Crystal	Symmetry	experiment	Functional	Result
orthorhombic BaSi2	Pnma	thermal conductivity = 1.38 W/(m K) (polycrystal, 295 K)	Boltzmann equation in r²SCAN	fractional contribution of intermode tunnelling to κph at T = 300 K from the phonon Boltzmann equation in r2SCAN 6.57 %; κL anisotropy (max/min) at 300 K from the r²SCAN phonon BTE 1.22; lattice thermal conductivity along the least conductive direction at 300 K (BTE, r2SCAN) 1.31 W m⁻¹ K⁻¹; mean phonon Γ/ω at 300 K (r2SCAN BTE) 2.36 %; isotropic average of the lattice thermal conductivity at 300 K at the r2SCAN level 1.4 W m⁻¹ K⁻¹
orthorhombic barium magnesium oxide (BaMg2O3)	Immm	-	Boltzmann equation in r²SCAN	fractional contribution of intermode tunnelling to κph at T = 300 K from the phonon Boltzmann equation in r2SCAN 4.06 %; κL anisotropy (max/min) at 300 K from the r²SCAN phonon BTE 1.41; lattice thermal conductivity along the least conductive direction at 300 K (BTE, r2SCAN) 7.90 W m⁻¹ K⁻¹; mean phonon Γ/ω at 300 K (r2SCAN BTE) 1.84 %; orientation-averaged phonon thermal conductivity at 300 K from r²SCAN Boltzmann transport calculations 9.53 W m⁻¹ K⁻¹
monoclinic potassium thorium sulfide (K2ThS3)	C2/m	-	Boltzmann equation in r²SCAN+rVV10	fractional contribution of intermode tunnelling to κph at T = 300 K from the phonon Boltzmann equation in r2SCAN 6.94 %; κL anisotropy (max/min) at 300 K from the r²SCAN phonon BTE 1.75; lattice thermal conductivity along the least conductive direction at 300 K (BTE, r2SCAN) 1.52 W m⁻¹ K⁻¹; mean phonon Γ/ω at 300 K (r2SCAN BTE) 2.04 %; orientation-averaged phonon thermal conductivity at 300 K from r²SCAN Boltzmann transport calculations 2.11 W m⁻¹ K⁻¹
hexagonal aluminum selenide (AlSe)	P63/mmc	-	Boltzmann equation in r²SCAN+rVV10	fractional contribution of intermode tunnelling to κph at T = 300 K from the phonon Boltzmann equation in r2SCAN 0.14 %; κL anisotropy (max/min) at 300 K from the r²SCAN phonon BTE 17.52; lattice thermal conductivity along the least conductive direction at 300 K (BTE, r2SCAN) 2.00 W m⁻¹ K⁻¹; mean phonon Γ/ω at 300 K (r2SCAN BTE) 0.63 %; orientation-averaged phonon thermal conductivity at 300 K from r²SCAN Boltzmann transport calculations 24.09 W m⁻¹ K⁻¹
Pb2O3	P21/c	-	Boltzmann equation in r²SCAN	fractional contribution of intermode tunnelling to κph at T = 300 K from the phonon Boltzmann equation in r2SCAN 19.01 %; κL anisotropy (max/min) at 300 K from the r²SCAN phonon BTE 1.22; lattice thermal conductivity along the least conductive direction at 300 K (BTE, r2SCAN) 1.77 W m⁻¹ K⁻¹; mean phonon Γ/ω at 300 K (r2SCAN BTE) 3.57 %; isotropic average of the lattice thermal conductivity at 300 K at the r2SCAN level 2 W m⁻¹ K⁻¹
MgMnTe2	P-4m2	-	Boltzmann equation in r²SCAN+rVV10	fractional contribution of intermode tunnelling to κph at T = 300 K from the phonon Boltzmann equation in r2SCAN 0.00 %; mean phonon Γ/ω at 300 K (r2SCAN BTE) 1.00 %
tetragonal In2GeTe	I-42d	-	Boltzmann equation in r²SCAN	fractional contribution of intermode tunnelling to κph at T = 300 K from the phonon Boltzmann equation in r2SCAN 1.76 %; κL anisotropy (max/min) at 300 K from the r²SCAN phonon BTE 1.11; lattice thermal conductivity along the least conductive direction at 300 K (BTE, r2SCAN) 5.16 W m⁻¹ K⁻¹; mean phonon Γ/ω at 300 K (r2SCAN BTE) 0.98 %; orientation-averaged phonon thermal conductivity at 300 K from r²SCAN Boltzmann transport calculations 5.53 W m⁻¹ K⁻¹; isotropically averaged lattice contribution to the thermal conductivity for a crystallite size of 20 nm at 300 K (DFT, r2SCAN) 1.51 W m⁻¹ K⁻¹
Ga4TiO8	C2/m	-	Boltzmann equation in r²SCAN	fractional contribution of intermode tunnelling to κph at T = 300 K from the phonon Boltzmann equation in r2SCAN 5.04 %; κL anisotropy (max/min) at 300 K from the r²SCAN phonon BTE 3.15; lattice thermal conductivity along the least conductive direction at 300 K (BTE, r2SCAN) 5.39 W m⁻¹ K⁻¹; mean phonon Γ/ω at 300 K (r2SCAN BTE) 2.32 %; orientation-averaged phonon thermal conductivity at 300 K from r²SCAN Boltzmann transport calculations 10.12 W m⁻¹ K⁻¹; isotropically averaged lattice contribution to the thermal conductivity for a crystallite size of 20 nm at 300 K (DFT, r2SCAN) 4.58 W m⁻¹ K⁻¹